CrAu5 (space group Cmmm), on the lattice of WAu5 by r2SCAN+rVV10 → net spin moment 0.71 μB/atom
Ni5Si (space group Cmmm) by r2SCAN → net spin moment 0.31 μB/atom
Y2Mn2FeCoGe4 (space group C222) by PBEsol → net spin moment 0.54 μB/atom
Cs2KMoBrF5 (space group I4mm), (001) plane strained biaxially by +3% by PBEsol → net spin moment 0.30 μB/atom
LuCo4Ga (space group F-43m) by LDA (VWN) → net spin moment 0.70 μB/atom
MnFeZn4 (space group P4/mmm), +1.6% strain along the [100] axis, no transverse cell relaxation by BLYP → net spin moment 0.87 μB/atom
TiFeO3 (space group R3c) by WC → net spin moment 0.00 μB/atom
MoRu (space group Pm-3m) by revTPSS → net spin moment 0.36 μB/atom
FeTaO4 (space group I-4m2), (001) plane strained biaxially by -2.4% by HSE06 → net spin moment 0.00 μB/atom
Fe2CoSi (space group F-43m), keeping the Fe2CoGe lattice by PBEsol → net spin moment 1.24 μB/atom; vs experiment: unstrained Fe2CoSi (inverse Heusler Xa (Hg2CuTi type), F-43m): saturation moment per atom = 1.248 μB
Gd2BiO2 (space group I4/mmm), (001) plane strained biaxially by -2% by HSE06 → net spin moment 2.80 μB/atom
Mn3FeNi2 (space group P4/mmm), (110) plane strained biaxially by +1.5% by PBEsol → net spin moment 1.99 μB/atom
PbFe2S4 (space group I4/m) by PBEsol → net spin moment 0.00 μB/atom
MoAlOCl4 (space group C2/m) by r2SCAN+rVV10 (remark: doubtful) → net spin moment 0.12 μB/atom
ErAuCu4 (space group F-43m) by LDA+U → net spin moment 0.50 μB/atom
MnZn2CoSe4 (space group P-42m) by PBEsol (remark: doubtful) → net spin moment 0.25 μB/atom
Pb2MnI6 (space group P-31m) by r2SCAN+rVV10 → net spin moment 0.56 μB/atom
Hf2TaVS4Se4 (space group C2/m) by HISS → net spin moment 0.17 μB/atom
Cu2InCoSe4 (space group I-42m) by LDA → net spin moment 0.31 μB/atom
MoVS2Se2 (space group P3m1), 3 GPa by rVV10 → net spin moment 0.14 μB/atom
TiNi2Si2 (space group P4/mbm) by SOGGA11 → net spin moment 0.00 μB/atom
FePtF6 (space group R-3) by PBEsol → net spin moment 0.50 μB/atom
CsCl-type MnPd, (001) plane strained biaxially by +1.2% by r2SCAN (remark: not the ground state) → net spin moment 2.27 μB/atom
BaFeSO (space group P21/m) by HSEsol → net spin moment 0.00 μB/atom